Simulation summary

r²SCAN run on Nb4B2SnS in P-6m2, no. 187 (remark: doubtful: the average over energy may be far from the value at the Fermi level itself, and can even change the other way) finished: density of states within about 0.4 eV of the Fermi level = 0.380 states/eV per atom
HSE run on NaNiO2 (010) in P21/c, no. 14, 13.5 Å thick layer finished: magnetic moment = 0.25 μB/atom
HSE run on GaAl4P4As (010) in Cm, no. 8, 3.9 Å thick layer finished: electron affinity = 3.49 eV
r²SCAN run on NiAgCu3 in R3m, no. 160 finished: lattice constant a = 2.619 Å, lattice constant c = 31.59 Å, density = 9.485 g/cm³, mean distance to the nearest neighbour = 2.519 Å, shortest distance between two atoms = 2.473 Å
r²SCAN run on VTe4, Sn(V) center in a sheet, substituted fraction x = 1/4 finished: work function = 5.23 eV
HISS run on Cd3SnS4 in P4/mmm, no. 123 finished: density of states within about 0.4 eV of the Fermi level = 0.046 states/eV per atom
HSEsol run on CsNaCd2Sb2 in P-3m1, Bi substituting for Sb, 1 in 8 finished: density of states within about 0.4 eV of the Fermi level = 0.041 states/eV per atom
r2SCAN+D3(BJ)-ATM run on Cu4Al3 in R-3, no. 148, H(i)⁰ center, Al-rich limit, 28-atom supercell finished: formation energy = 1.30 eV
r2SCAN+D3(BJ)-ATM run on ZrWN in P4/nmm, no. 129, V(N)⁰ center, 24-site supercell finished: density of states within about 0.4 eV of the Fermi level = 0.727 states/eV per atom
HSE run on wurtzite GaP in P63mc, Ni substituting for Ga, 1 in 18 finished: calculated widest gap near the Fermi level = 1.107 eV, calculated gap between filled and empty levels = 0.187 eV [expt.: GaP (P63mc): band gap 2.19 eV (nanostructure, film, 10 K, photoluminescence excitation)]
GGA-PBEsol run on L12 Mg3In in Pm-3m, no. 221 finished: volume = 22.0 Å³/atom
r2SCAN+D3(BJ) run on TeOSe in P21/m, neutral Te vacancy, 24-atom cell, from the pure elements (remark: doubtful: the cell's symmetry or starting geometry may have kept it from a lower structure) finished: formation energy = 2.71 eV
DFT-LDA run on CdHg2Zn2Te5 in Cm, no. 8, V(Hg)⁰ center (site 1 of 2), vs. pure elements, 30 atoms/cell (remark: doubtful: it includes the strain energy of another functional's geometry) finished: formation energy = 1.51 eV
r²SCAN run on monoclinic Cu2SiS3 in Cc, Sb substituting for Si, 1 in 6 finished: lattice constant a = 6.337 Å, lattice constant b = 11.10 Å, lattice constant c = 6.504 Å, mean distance from the doped site to its 4 nearest neighbours = 2.564 Å, change in volume per atom = 3.115 %
HSE12s run on MgV5Ru6 in Immm, (001) surface, 12.6 Å film finished: calculated band gap = 0.00 eV
r²SCAN run on LaHfGe3 (11-20) in P63/mmc, no. 194, 9.6 Å thick layer finished: work function = 4.08 eV
HISS run on Al8C3N4 in R-3m, no. 166, P(C) center (6-fold site), substituted fraction x = 1/9 finished: density of states within about 0.4 eV of the Fermi level = 0.093 states/eV per atom
GGA-PBEsol run on Zr2Ti2VN5 in I4mm, no. 107, neutral vanadium antisite on the Zr site (site 1 of 2), 50-site supercell finished: density of states within about 0.4 eV of the Fermi level = 0.511 states/eV per atom, net spin moment of the cell = 0.086 μB, largest spin moment on one atom = 0.910 μB
r²SCAN run on NbWMo2 (110) in F-43m, no. 216, 4.5 Å thick layer finished: mean distance to the nearest neighbour = 2.586 Å, distance between the film's outermost nuclei = 2.386 Å, shortest distance between two atoms = 2.549 Å
PET-OMAD-S (machine-learned potential) run on ZrWO4 in I41/amd, (110) surface, 5.2 Å film finished: surface energy = 1.44 J/m2
HSE run on BaSr2In3, (101) film, about 8 Å thick ({310} on the underlying cubic axes), with Ga for the outermost In finished: work function = 2.87 eV
r²SCAN run on Mg6In2N in Fm-3m, no. 225 finished: lattice constant a = 8.835 Å, density = 3.751 g/cm³, mean distance to the nearest neighbour = 2.370 Å, shortest distance between two atoms = 2.155 Å
r2SCAN+rVV10 run on Sc7NiBr12 in R-3, no. 148 finished: calculated widest gap near the Fermi level = 0.384 eV, calculated gap between filled and empty levels = 0.286 eV
rigid-ion Morse (force field) run on Li2SiO3 in Cmc21, no. 36 finished: volume = 10.0 Å³/atom [expt.: volume 9.84 Å³/atom (diffraction)]
HISS run on Nb2Sn3S6Se4 in Cm, no. 8, freestanding sheet, 1 monolayer finished: electron affinity = 5.38 eV
HSE run on InSn2 (001) in I4/mmm, no. 139, 7.4 Å thick layer (remark: doubtful) finished: density of states within about 0.2 eV of the Fermi level = 0.657 states/eV per atom
r²SCAN run on Au2Ag3 (0001) in R-3m, no. 166, 11.8 Å thick layer finished: calculated band gap = 0.00 eV
PBEsol+U run on ZnV2O6 in Amm2, no. 38 (remark: without LO-TO splitting) finished: highest zone-center phonon = 1057 cm-1 [expt.: ZnV2O6 (C2/m): highest zone-centre phonon 914 cm⁻¹ (powder, Raman)]
SOGGA run on UCo in I213, no. 199 (remark: doubtful: it includes the strain energy of another functional's geometry) finished: formation energy = -0.25 eV/atom
r²SCAN run on Ru3CuAl2 (11-20) in P-3m1, no. 164, 6.3 Å thick layer finished: surface energy = 2.36 J/m2
GGA-PBEsol run on Pt3Au in Pm-3m finished: bulk modulus = 258 GPa
v2-sregTM run on Pd2AuIn2 (100) in P4/mbm, no. 127, 3.7 Å thick layer finished: work function = 4.52 eV